Simulation summary

With PET-OMAD-S (machine-learned potential), we obtain for WHfK<sub>2</sub>O<sub>6</sub> in Fm-3m a lowest Γ-point phonon frequency excluding acoustic modes (imaginary reported as negative) of 130.6 cm⁻¹.

Calculations on aluminum monotelluride (AlTe) in R3m with PBEsol on HSE06 bands + spin-orbit coupling yield a mean mobility of electrons over crystal directions at 300 K of 157.8 cm2/V·s, a basal-plane component of the electron mobility tensor at 300 K of 168.1 cm2/V·s, an electron mobility along the c axis at 300 K of 137.3 cm2/V·s, an isotropically averaged hole mobility (T = 300 K) of 182.0 cm2/V·s, a hole mobility perpendicular to the c axis at 300 K of 84.15 cm2/V·s and an out-of-plane (c-axis) hole mobility at 300 K of 377.7 cm2/V·s.

Calculations on Ag<sub>2</sub>MgGeS<sub>4</sub> in P-42m with DFT (r2SCAN) (remark: doubtful) yield a lattice thermal conductivity parallel to c (300 K) of 0.866 W m-1 K-1.

Calculations on WVN in P3m1 with SOGGA yield a product of resistivity and electron mean free path in the ab plane of 6.023 10⁻¹⁶ Ω m² and a ρλ along the c-axis of 5.078 10⁻¹⁶ Ω m².

Calculations on Nb4AlSiN2 in P-6m2 with rev-vdW-DF2 (remark: doubtful: it includes the strain energy of another functional's geometry) yield a heat of formation of -0.80 eV per atom.

Calculations on Zn<sub>4</sub>Pt<sub>3</sub>Rh in P4/mmm with DFT-LDA yield an atomic volume of 13.4 A^3/atom.

With rev-vdW-DF2, we obtain for GaInSe<sub>3</sub> in Cc a hole eff. mass (directional harmonic avg.) of 0.290 mₑ.

With DFT (r2SCAN), we obtain for zinc gallate (ZnGa<sub>2</sub>O<sub>4</sub>) in Imma a CBM effective mass of 0.25 mₑ.

Calculations on ordered Mg<sub>0.75</sub>Cd<sub>0.25</sub>S in Cmmm with PBEsol+D3(BJ) yield a theoretical E<sub>g</sub>^dir of 1.619 eV.

Calculations on In<sub>2</sub>AgZr in P4/mmm with DFT (PBEsol) yield a Debye temperature from elastic constants of 292.4 K.

Calculations on Cu3Au-type Pt<sub>3</sub>V (+3% [001] uniaxial strain) with DFT-LDA yield a lowest Γ-point phonon frequency excluding acoustic modes (imaginary reported as negative) of 95.56 cm⁻¹.

Calculations on magnesium fluorosilicate (MgSiF<sub>6</sub>) in Fm-3m with DFT-LDA yield a CBM effective mass of 0.56 mₑ.

With HSEsol, we obtain for BiGaO3 in Cm a theoretical E<sub>g</sub> of 3.33 eV.

With PET-OMAD-S (machine-learned potential), we obtain for ScHfB<sub>4</sub> in P6/mmm a heat of formation of -0.99 eV per atom.

Experimentally, MgTe (P63mc) has a volume of 32.42 Å³/atom (diffraction). With vdW-DF-cx, we obtain for magnesium telluride (MgTe) in Cm an atomic volume of 34.4 A^3/atom.

With DFT (r2SCAN), we obtain for CdMg<sub>2</sub>O<sub>3</sub> in P-3m1 (at 2 GPa) a lowest Γ-point phonon frequency excluding acoustic modes (imaginary reported as negative) of 136.3 cm⁻¹, an average lattice thermal conductivity at 300 K of 11.83 W m-1 K-1, a lattice thermal conductivity perpendicular to the c axis at 300 K of 13.01 W m-1 K-1 and an isotopically pure lattice thermal conductivity κ<sub>pure</sub> at 300 K, averaged over x, y and z of 12.26 W m-1 K-1.

Calculations on Hf<sub>3</sub>Ca<sub>2</sub>O<sub>8</sub> in C2/m (+1.5% shear deformation between [100] and [010]) with DFT (r2SCAN) yield an average nearest-neighbour interatomic distance of 2.103 Å, a minimum distance from Hf to its nearest neighbors of 2.027 Å and a longest Hf bond length in the first coordination shell of 2.196 Å.

With DFT (r2SCAN), we obtain for Ba4Zr3PbO12 in Im-3m a lattice constant a of 8.445 Å, a theoretical density of 6.739 g/cm3 and an average nearest-neighbour interatomic distance of 2.271 Å.

Calculations on ordered Hg<sub>0.25</sub>Zn<sub>0.5</sub>Cd<sub>0.25</sub>S<sub>0.25</sub>Se<sub>0.75</sub> in Cm with PET-OMat-S (machine-learned potential) yield a lowest Γ-point phonon frequency excluding acoustic modes (imaginary reported as negative) of 27.34 cm⁻¹.

Calculations on Al<sub>3</sub>As<sub>2</sub>P in Imm2 with DFT (r2SCAN) yield an atomic volume of 22.0 A^3/atom.

Calculations on TiNiSi in P63mc with hybrid DFT (HSE06) yield a near-Fermi-level density of states (DOS, window half-width ≈ 0.2 eV) of 0.208 states/eV per atom, a Voigt–Reuss–Hill shear modulus of 111.5 GPa, a Hill Young's modulus E<sub>H</sub> of 276.7 GPa, a C<sub>11</sub> of 349.5 GPa, a C<sub>12</sub> of 129.3 GPa and a C<sub>13</sub> of 98.96 GPa.

With rVV10, we obtain for 1T-titanium diselenide (-1.2% [1-100] uniaxial strain) a near-Fermi-level density of states (DOS, window half-width ≈ 0.2 eV) of 0.334 states/eV per atom, an average band velocity magnitude at E<sub>F</sub> of 3.438 10⁵ m/s, an elastic strain energy of 1.065 meV atom⁻¹ and a stress along the uniaxial loading direction (positive for tension) of -1.187 GPa.

With SCAN, we obtain for Pd<sub>3</sub>Pt in I4/mmm a near-Fermi-level density of states (DOS, window half-width ≈ 0.2 eV) of 1.882 states/eV per atom, an average band velocity magnitude at E<sub>F</sub> of 2.750 10⁵ m/s and a total-energy difference E − E_Pm-3m of 10.28 meV atom⁻¹.

Experimentally, unstrained Mg2Si (Fm-3m) has a smallest direct gap of 2.17 eV. With DFT (r2SCAN), we obtain for Mg2Si in Fm-3m (+2% biaxial strain in the (001) plane) a theoretical E<sub>g</sub>^dir of 2.230 eV.